{"compound": "monoclinic Dy12Ti2Si10O41(111)", "space_group": "#12", "method": "DFT-r2SCAN", "remark": "perhaps lowered by a distortion", "surface energy σ [J/m²]": 1.46}
{"compound": "orthorhombic TaNbO5", "space_group": "#62", "method": "DFT-r2SCAN", "ΔEf [eV atom⁻¹]": -2.95}
{"compound": "monoclinic ordered Cs0.5Na0.5Ge0.5Si2.5As3(001)", "space_group": "#11", "method": "DFT-r2SCAN", "surface energy σ [J/m²]": 0.25}
{"compound": "orthorhombic Ni3GaGe2Si3", "space_group": "#44", "method": "revTPSS", "ΔEf [eV atom⁻¹]": -0.33}
{"compound": "tetragonal LaNbO4 (lanthanum orthoniobate)", "space_group": "#88", "method": "DFT-r2SCAN", "atomic volume [Å³/atom]": 14.2, "measured": "LaNbO4 (C2/c): volume = 13.95 Å³/atom (diffraction)"}
{"compound": "cubic SrSc2O4 (strontium scandate)", "space_group": "#227", "method": "DFT-PBEsol", "shear modulus G [GPa]": 40, "modulus of elasticity [GPa]": 109}
{"compound": "triclinic YBiSc2(BO3)4(01-1)", "space_group": "#2", "method": "DFT-r2SCAN", "ionization potential (IP) [eV]": 6.67}
{"compound": "monoclinic HfGe3O8", "space_group": "#13", "method": "G0W0@r²SCAN (with r²SCAN's spin-orbit coupling added)", "computed lowest direct G₀W₀ quasiparticle gap including SOC [eV]": 5.35, "computed direct QP gap minus fundamental QP gap (G_0W_0, SOC included) [eV]": 0.00}
{"compound": "tetragonal ordered Ge0.6Si0.4", "space_group": "#92", "method": "r²SCAN+rVV10", "shear modulus G [GPa]": 54, "modulus of elasticity [GPa]": 132}
{"compound": "cubic CuAl(111)", "space_group": "#221", "method": "DFT-r2SCAN", "WF [eV]": 4.60}
{"compound": "triclinic S3O7", "space_group": "#1", "method": "DFT-r2SCAN", "net magnetic moment μ [Bohr magnetons per atom]": 0.00}
{"compound": "monoclinic GdVAs30Te16Se32", "space_group": "#8", "method": "r²SCAN+rVV10", "B0 [GPa]": 27}
{"compound": "hexagonal KZr2O2N(0001)", "space_group": "#194", "method": "DFT-r2SCAN", "WF [eV]": 2.76}
{"compound": "cubic HfZrC", "space_group": "#216", "method": "DFT-r2SCAN", "electrical resistivity of a square nanowire 8 nm wide at 300 K (r2SCAN) [μΩ-cm]": 44.8}
{"compound": "SnGe7", "space_group": "P-43m", "method": "DFT-HSE06", "computed Eg^dir [eV]": 0.13, "computed Eg^SOC [eV]": 0.00, "measured": "SnGe7 (alloy, Fd-3m): band gap = 0.46 eV (film, 295 K, photoluminescence peak), band gap = 0.49 eV (film, 4 K, photoluminescence peak)"}
{"compound": "orthorhombic ThPdSn", "space_group": "#62", "system": "treated as non-magnetic", "method": "DFT-r2SCAN", "ΔEf [eV atom⁻¹]": -0.86}
{"compound": "trigonal V3Mo2Re4N8", "space_group": "#157", "method": "DFT-r2SCAN", "net magnetic moment μ [Bohr magnetons per atom]": 0.01}
{"compound": "orthorhombic Li3SbSe4(011)", "space_group": "#33", "method": "r²SCAN+rVV10", "surface energy σ [J/m²]": 0.36}
{"compound": "Zr4WC5", "space_group": "C2/m", "method": "DFT-r2SCAN", "shear modulus G [GPa]": 191, "modulus of elasticity [GPa]": 460}
{"compound": "tetragonal MgGa2Te4", "space_group": "#82", "method": "DFT-r2SCAN", "optical dielectric constant calculated with r2SCAN": 7.58}
{"compound": "monoclinic Be2Al5Si2As9", "space_group": "#5", "system": "gallium dopant on a silicon site", "method": "derived from HSE06, and from a hydrogen-like model (on r²SCAN's band mass), and from the study of a defect (r²SCAN, against HSE06's band edges)", "E_f(ionized Ga, EF = E_VBM) [eV]": -0.57}
{"compound": "rhombohedral Y3NiPd", "space_group": "#146", "method": "DFT-r2SCAN", "mass per unit volume [g/cm^3]": 6.09, "energy above the lowest-energy combination of other phases [meV/atom]": 30, "cohesion energy [eV atom⁻¹]": 4.72, "DOS at the Fermi level [per eV per atom]": 1.04}
{"compound": "hexagonal Zr2CdO(0001)", "space_group": "#194", "method": "DFT-r2SCAN", "WF [eV]": 3.86}
{"compound": "monoclinic Zr3Fe5Al", "space_group": "#12", "method": "DFT-r2SCAN", "net magnetic moment μ [Bohr magnetons per atom]": 0.86}